When a neutral N interstitial in BN (space group P-6m2) (36-atom cell, N-rich) is calculated with PET-OMat-S (machine-learned potential) (remark: doubtful: it includes the strain energy of another functional's geometry), the defect formation enthalpy ΔHf is 4.3 eV.

When the (100) surface of rutile GeO2 (space group P42/mnm) (4.4 Å film) is calculated with HSE06@PBE, the VBM depth below vacuum is 10.0 eV.

We ran HSE06@PBE on a neutral S vacancy (site 1 of 4) in trigonal Zn3S2Se (space group P3m1, #156) (36-atom cell) and found that its computed max. energy gap near EF is 2.445 eV and its computed highest occupied to lowest unoccupied eigenvalue gap is 2.445 eV.

We ran PBE on hexagonal potassium peroxide (KO) (space group P-62m, #189) and found that its atomic volume is 19 A^3/atom. Experimentally, KO (Cmce) has a volume of 19.10 Å³/atom (diffraction).

We ran BLYP+D3 on a trigonal ordered Ga0.5Al0.5Sb(11-20) slab (space group P3m1, #156) (6.6 Å film) and found that its γ_surf is 0.6 J/m².

When rhombohedral In2C3N6 (space group R-3c, #167) is calculated with PET-MAD-S 1.6 (machine-learned potential), the atomic volume is 14 A^3/atom.

When the (110) surface of BeCo2Si (space group Fm-3m) (3.8 Å film) is calculated with PBEsol, the average nearest-neighbor distance ⟨dNN⟩ is 2.245 Å, the z_max − z_min of the slab's atomic positions is 1.981 Å and the minimum atomic pair distance r_min is 2.225 Å.

When a Cd substitutional on In in a sheet of InGaSeTe (25% Cd) is calculated with PBEsol, the computed max. energy gap near EF is 0.332 eV and the computed highest occupied to lowest unoccupied eigenvalue gap is 0.000 eV.

We ran PBE on the (111) face of gold (Au) (21.2 Å film) and found that its computed Eg is 0.0 eV. In experiments on bulk Au (Fm-3m), the band gap is 0 eV (a metal, no gap).

When a sheet of BiSb3SeTe5 is calculated with r²SCAN+D4, the VBM depth below vacuum is 5.1 eV.

We ran PBEsol on neutral O in an interstitial position in silicon (Si) (32-atom cell, from the pure elements) (remark: doubtful) and found that its defect formation enthalpy ΔHf is -2.6 eV.

When Zn2InAl2GaO8 (space group Cm) is calculated with MACE-MPA-0+D3(BJ) (machine-learned potential), the B0 is 179 GPa.

We ran PBE on Zr3WMo2N6 (space group R3) (remark: doubtful: it includes the strain energy of another functional's geometry) and found that its formation energy from the elements is -1.1 eV per atom.

When the (110) face of orthorhombic molybdenum tetraboride (MoB4) (space group Immm, #71) (7.6 Å film) is calculated with PBE, the γ_surf is 2.0 J/m².

We ran MACE-MPA-0 (machine-learned potential) on orthorhombic HfSc5FeSb2 (space group Amm2, #38) and found that its formation energy from the elements is -0.5 eV per atom.

We ran SevenNet-l3i5 (machine-learned potential) on a tetragonal ordered PbS0.5Se0.5(100) slab (space group P4/nmm, #129) (8.6 Å film) and found that its γ_surf is 0.2 J/m².

When trigonal Cs3ScV2O8 (space group P-3m1, #164) is calculated with PBE, the effective mass of electrons is 1.25 m_0.

When a sheet of monoclinic WSSe (space group Cm, #8) (2 layers) is calculated with r²SCAN+D3(BJ) (remark: doubtful), the VBM depth below vacuum is 5.2 eV.

When the (11-20) surface of HfWN2 (space group P-6m2) (7.4 Å film) is calculated with PBE, the work function φ is 4.2 eV.

When Be3ZnO4 (space group Amm2) is calculated with PBEsol, the wavenumber of the lowest-lying optical phonon at the Brillouin zone centre (negative if imaginary) is 103.9 cm⁻¹ and the average high-frequency dielectric constant is 3.358.

When a Bi substitutional on Ta (next to 6 Te) in hexagonal TaSeTe (space group P-6m2, #187) (1 in 8) is calculated with LDA, the density of states within about 0.4 eV of the Fermi energy is 0.662 states/eV per atom.

When a (0001) film of Ti3In (about 7 Å thick, with Hf for the outermost In) is calculated with PBE, the work function φ is 4.3 eV.

We ran PBEsol on triclinic CsK3Se5S (space group P1, #1) and found that its computed Eg is 0.8 eV.

We ran PBEsol on monoclinic Sc4Ga3AlN8 (space group Cm, #8) and found that its formation energy from the elements is -1.2 eV per atom.